Crystal, Space group, System, Theory, Remark, Result, lab value
MoSi2, "Pnma, No. 62", "Re substituting for Mo, 12.5% Re doping", r2SCAN, -, electronic DOS in a window of about ±0.4 eV centered on the Fermi energy 0.114 states/eV per atom, -
Hf6CoIn2, "P-62m, No. 189", -, LDA, -, electronic DOS in a window of about ±0.4 eV centered on the Fermi energy 1.046 states/eV per atom, -
AgCuAl6, "Fm-3m, No. 225", -, r2SCAN, doubtful, electronic DOS in a window of about ±0.4 eV centered on the Fermi energy 0.370 states/eV per atom, -
Y5Pt2Ag, "I4/mcm, No. 140", "neutral Pt vacancy, calculated in a cell of 32 atoms", HSE06, -, electronic DOS in a window of about ±0.4 eV centered on the Fermi energy 0.853 states/eV per atom, -
Mg5Y6Bi, "Immm, No. 71", "neutral Y vacancy (next to 2 Bi, 6 Mg and 6 Y), calculated in a cell of 24 atoms", r2SCAN, -, electronic DOS in a window of about ±0.4 eV centered on the Fermi energy 0.818 states/eV per atom, -
Fe3Ge, "Pm-3m, No. 221", -, PBEsol, -, electronic DOS in a window of about ±0.4 eV centered on the Fermi energy 0.923 states/eV per atom; spin polarization P close to the Fermi level -51.02 %; largest atomic spin magnetic moment 2.103 μ_B, "ordered moment 2.2 μB (for Fe, magnetization and Mossbauer spectroscopy)"
FeAl2, "P4/mmm, No. 123", "Zn substituting for Fe, 1 out of 8", PBEsol+SOC, -, electronic DOS in a window of about ±0.4 eV centered on the Fermi energy 0.540 states/eV per atom; total spin moment m_s of the cell 2.414 μ_B; largest atomic spin magnetic moment 0.897 μ_B; maximum on-site orbital magnetic moment (absolute value) 0.067 μ_B, -
Hf3Se2Te4, "P3m1, No. 156", "neutral antisite Te on the Se sublattice (site 2 of 2), calculated in a cell of 36 atoms", LDA, doubtful, electronic DOS in a window of about ±0.4 eV centered on the Fermi energy 0.234 states/eV per atom, -
Sc6Cu5Zn, "Cmmm, No. 65", "W substituting for Sc (next to 7 Cu, 6 Sc and 1 Zn), 1 out of 18", r2SCAN, -, electronic DOS in a window of about ±0.4 eV centered on the Fermi energy 0.754 states/eV per atom, -
ordered Hf0.75Ti0.25Au, "Fmm2, No. 42", -, HSE06, -, electronic DOS in a window of about ±0.4 eV centered on the Fermi energy 0.414 states/eV per atom; spin polarization P close to the Fermi level 7.34 %; largest atomic spin magnetic moment 1.469 μ_B, -
CuPtF6, "R-3, No. 148", "Bi substituting for Pt, 1 out of 4", r2SCAN+D3(BJ)-ATM, -, electronic DOS in a window of about ±0.4 eV centered on the Fermi energy 0.240 states/eV per atom; spin polarization P close to the Fermi level -84.47 %; total spin moment m_s of the cell 5 μ_B; largest atomic spin magnetic moment 0.889 μ_B, -
ThCuAsO, "P4/nmm, No. 129", "Y substituting for Th, 1 out of 8", BEEF-vdW, -, electronic DOS in a window of about ±0.4 eV centered on the Fermi energy 0.133 states/eV per atom, -
NbWMo2Te8, "P-6m2, No. 187", "Se substituting for Te (site 1 of 4), 1 out of 32", HSE06, "doubtful: the cells may differ in a second way, such as a distortion that only some of them made, so their differences needn't come from the stated change", electronic DOS in a window of about ±0.4 eV centered on the Fermi energy 0.245 states/eV per atom, -
Pt3Ag, "I4/mmm, No. 139", "Zn substituting for Ag, 1 out of 8", HSE06, -, electronic DOS in a window of about ±0.4 eV centered on the Fermi energy 0.745 states/eV per atom, -
Sr2In, I4/mmm, "neutral Sr vacancy, 27-atom cell", r2SCAN, -, electronic DOS in a window of about ±0.4 eV centered on the Fermi energy 0.716 states/eV per atom, -
Au3Cu, "Pm-3m, No. 221", -, AM05, -, electronic DOS in a window of about ±0.4 eV centered on the Fermi energy 0.300 states/eV per atom, -
La2PtPd3Al4, P-4m2, "Ga substituting for Al (site 2 of 3), 1 in 16", r2SCAN+rVV10, -, electronic DOS in a window of about ±0.4 eV centered on the Fermi energy 0.681 states/eV per atom, -
AlB3PAs3, "Pm, No. 6", "neutral antisite P on the Al sublattice, calculated in a cell of 32 atoms", LDA, -, electronic DOS in a window of about ±0.4 eV centered on the Fermi energy 0.095 states/eV per atom, -
NiAs-type SnCu, -, "As substituting for Cu, 12.5% As doping", r2SCAN+D3(BJ), -, electronic DOS in a window of about ±0.4 eV centered on the Fermi energy 0.350 states/eV per atom, -
β-CeZnPO, -, -, HSE06, -, electronic DOS in a window of about ±0.4 eV centered on the Fermi energy 0.000 states/eV per atom; largest atomic spin magnetic moment 0.887 μ_B, -
Ta2AlC MAX phase, "P6_3/mmc, No. 194", "Ag substituting for Ta, 1 out of 16", HSE06, -, electronic DOS in a window of about ±0.4 eV centered on the Fermi energy 0.261 states/eV per atom, -
ScCu2O4, "I4_1/a, No. 88", "neutral Cu vacancy, calculated in a cell of 28 atoms", r2SCAN+D3(BJ)-ATM, -, electronic DOS in a window of about ±0.4 eV centered on the Fermi energy 0.207 states/eV per atom; spin polarization P close to the Fermi level 29.63 %; total spin moment m_s of the cell 0.901 μ_B; largest atomic spin magnetic moment 0.335 μ_B, -
Pd2In3, "P-3m1, No. 164", "Ca substituting for In (11-fold site), 1 out of 18", PBEsol, -, electronic DOS in a window of about ±0.4 eV centered on the Fermi energy 0.305 states/eV per atom, -
Fe3CoNi8, Cmmm, "neutral Fe vacancy (next to 1 Co and 11 Ni), 24-atom cell", r2SCAN, -, electronic DOS in a window of about ±0.4 eV centered on the Fermi energy 0.590 states/eV per atom; spin polarization P close to the Fermi level -52.53 %; total spin moment m_s of the cell 29.78 μ_B; largest atomic spin magnetic moment 3.129 μ_B, -
TaNb2W2Mo, "Amm2, No. 38", "neutral Nb vacancy (14-fold site), calculated in a cell of 24 atoms", TM, -, electronic DOS in a window of about ±0.4 eV centered on the Fermi energy 0.789 states/eV per atom, -
ordered MoSe1.5Te0.5, "Pm, No. 6", "W substituting for Mo (next to 2 Mo, 5 Se and 1 Te), 1 out of 8", rVV10, -, electronic DOS in a window of about ±0.4 eV centered on the Fermi energy 0.330 states/eV per atom, -
Hf3TiN, "Pm-3m, No. 221", -, MS-B86bl, -, electronic DOS in a window of about ±0.4 eV centered on the Fermi energy 0.888 states/eV per atom, -
SrPd2Ga3, P6/mmm, -, GAM, -, electronic DOS in a window of about ±0.4 eV centered on the Fermi energy 0.489 states/eV per atom, -
Nb5Si3, P63/mcm, "Mn substituting for Si, 1 in 12", HSE06, -, electronic DOS in a window of about ±0.4 eV centered on the Fermi energy 0.517 states/eV per atom, -
Ti6Rh7Al16, "Fm-3m, No. 225", "neutral Al vacancy (9-fold site), calculated in a cell of 29 atoms", optB88-vdW, -, electronic DOS in a window of about ±0.4 eV centered on the Fermi energy 0.650 states/eV per atom, -
Ba5Al5P, "P-6m2, No. 187", "Y substituting for Ba (9-fold site), 1 out of 15", r2SCAN+SOC, -, electronic DOS in a window of about ±0.4 eV centered on the Fermi energy 0.388 states/eV per atom, -
La4Zn8InGa3, "Fmm2, No. 42", -, r2SCAN, -, electronic DOS in a window of about ±0.4 eV centered on the Fermi energy 0.391 states/eV per atom; ΔH_mix relative to LaZn2In (Pmma) and LaZn2Ga (Pmma) 8.404 meV/atom, -